## magnesium silicide (P-62m, #189)
r2SCAN results
volume: 19.4 Å3/atom
expt.: Mg2Si (Fm-3m): volume 21.34 Å³/atom (diffraction)

## ScRhAgAu (Pmmm, #47)
r2SCAN-L results
density of states within about 0.2 eV of the Fermi energy: 0.139 states/eV per atom

## wolframite indium tantalate (P2/c, #13), ε = +1% along [010], all other strain components zero
HISS results
calculated energy gap: 6.16 eV

## Cs$_{3}$PS$_{3}$ (R3m, #160)
r2SCAN results
remark: doubtful
m$_{h}$* (harmonic average over directions): 2.388 m_e